Simulation summary

With HSE, we obtain for ordered In<sub>0.5</sub>Ga<sub>0.5</sub> in Fd-3m, cubic a computed E<sub>g</sub> of 0.00 eV.
Calculations on Hf<sub>2</sub>PdSb<sub>3</sub> in P-4m2, tetragonal with HISS yield a volume of 21.9 A^3/atom.
With r²SCAN, we obtain for rock-salt MgS in Fm-3m a volume of 17.5 A^3/atom. In experiments on it, the volume is 17.61 Å³/atom (diffraction).
With GGA-PBEsol, we obtain for CsLiZnO<sub>2</sub> in I-4m2, tetragonal a mean electronic dielectric constant ε<sub>∞</sub> of 3.967, a n<sub>avg</sub> (long-wavelength limit, mean over directions) of 1.992 and a signed birefringence (n<sub>ε</sub> − n<sub>ω</sub>) of -0.042.
With PET-OMat-S (machine-learned potential), we obtain for Ta<sub>2</sub>Nb<sub>2</sub>CN in Imm2, orthorhombic (remark: without LO-TO splitting) a top zone-centre optical mode of 666 cm⁻¹.
Calculations on BaAg2Ge2 in I4/mmm with r²SCAN yield a formation energy of -0.35 eV per atom.
With HSE, we obtain for ordered Cs<sub>0.5</sub>Rb<sub>0.5</sub>Te in Pmc2<sub>1</sub>, orthorhombic (+2% biaxial strain in the (001) plane) a maximum first-shell bond length around rubidium of 4.502 Å.
With PET-OMat-S (machine-learned potential), we obtain for KLi2AsBr6 in R-3 a formation energy of -1.28 eV per atom.
Calculations on Ti<sub>2</sub>Al in P-62m, hexagonal with HSEsol yield a volume of 16.2 A^3/atom.
Calculations on ordered In<sub>0.75</sub>Ga<sub>0.25</sub>Sb<sub>0.25</sub>As<sub>0.75</sub> in P3m1, trigonal with GGA-PBEsol yield a volume of 28.3 A^3/atom.
With GGA-PBEsol, we obtain for Sr3In2O6 in I4/mmm a computed E<sub>g</sub> of 0.96 eV.
With GGA-PBEsol, we obtain for BaBi<sub>2</sub>ZrO<sub>6</sub> in R-3, rhombohedral (at 1.5 GPa) a volume of 16.8 A^3/atom.
Calculations on Rh<sub>3</sub>CuNi<sub>4</sub> in P4/mmm, tetragonal with rev-vdW-DF2 yield a net spin moment of 0.05 μ_B/atom.
Calculations on In<sub>6</sub>As<sub>5</sub>N in P31m, trigonal (+1% biaxial strain in the (10-10) plane) with GGA-PBEsol yield a frequency of the lowest Γ-point optical mode (negative values denote imaginary frequencies) of 42.73 cm⁻¹.
Calculations on ordered CuZn<sub>0.5</sub>Cd<sub>0.5</sub>VO<sub>4</sub> in C2/m, monoclinic (+3% biaxial strain in the (001) plane) with GGA-PBEsol (remark: without LO-TO splitting) yield a top zone-centre optical mode of 807 cm⁻¹.
With AM05, we obtain for Cs<sub>2</sub>TlInTe<sub>2</sub> in Pm, monoclinic (1 + 1 superlattice) (remark: doubtful: it includes the strain energy of another functional's geometry) a formation energy of -0.59 eV per atom.